Computed values

optB86b-vdW run on BCd2Cl2O3Rb [R32] finished: calculated band-gap energy = 2.5 eV
HSE06 hybrid DFT run on GaInPSb [Pmm2] finished: calculated band-gap energy = 0.5 eV
GGA-PBEsol run on S5TeZn6 [Cm] finished: calculated band-gap energy = 0.8 eV
BEEF-vdW run on AgLaSb2 [P4/nmm] finished: calculated band-gap energy = 0.0 eV; vs experiment: band gap = 0 eV (a metal, no gap)
HSE06 hybrid DFT run on monoclinic Ga2O3, [010] axis strained uniaxially by -2% finished: calculated band-gap energy = 4.3 eV; vs experiment: unstrained Ga2O3 (C2/m): band gap = 4.9 eV (direct)
GGA-PBEsol run on AlAsPSb [Cc] finished: calculated band-gap energy = 0.0 eV
HSE06 hybrid DFT run on GeHInSr [P3m1] finished: calculated band-gap energy = 1.0 eV
HSE06 hybrid DFT run on As2La3S [P-3m1] finished: calculated band-gap energy = 0.0 eV
r2SCAN meta-GGA run on Ba4I5P [C2/m] finished: calculated band-gap energy = 2.0 eV
PBE0 run on C2GeSi [P-4m2], ε_biax = -1.2% in the (001) plane finished: calculated band-gap energy = 3.1 eV
HSE06 hybrid DFT run on RuTa2 [Fmmm] finished: calculated band-gap energy = 0.0 eV
SG4 run on Cu4HfSc6Zr [I4/mmm] finished: calculated band-gap energy = 0.0 eV
HISS run on BInPSb [R3m] finished: calculated band-gap energy = 0.0 eV
GW (G0W0 from r²SCAN) run on AsGa3InP3 [R3m], using the InGa3P3Sb cell parameters finished: calculated band-gap energy = 0.8 eV
HSE06 hybrid DFT run on Al4GaPSb4 [R3m] finished: calculated band-gap energy = 0.8 eV
HSE12 run on Al2As3Ga [I-4m2], +2.4% biaxial strain parallel to (110), zero out-of-plane strain finished: calculated band-gap energy = 2.1 eV